Calculated properties

HSE06 gives In₃Ge (space group I4/mmm, No. 139) (on the lattice of In3Sn) (remark: doubtful: it relaxed to a cell whose proportions differ from the given one's by over 8%) a calculated electronic band gap of 0.0 eV. In the lab, Al0.5In0.5P (alloy, F-43m) shows a smallest direct gap of 2.69 eV (film, 5 K). GLLB-SC gives CuPt-ordered InAlP2 (space group R3m) (+2% uniaxial strain along [0001]) a calculated electronic band gap of 2.2 eV. r²SCAN gives GaScAl₂N₄ (space group Cm, No. 8) a calculated electronic band gap of 2.4 eV. Experimentally, In0.8Ga0.2As (alloy, zinc blende, F-43m) has a band gap of 0.55 eV (film, 77 K, photoluminescence). HSE12s predicts that In4GaAs5 (space group Imm2) (-3% uniaxial strain along [100], other dimensions held) has a calculated electronic band gap of 0.6 eV.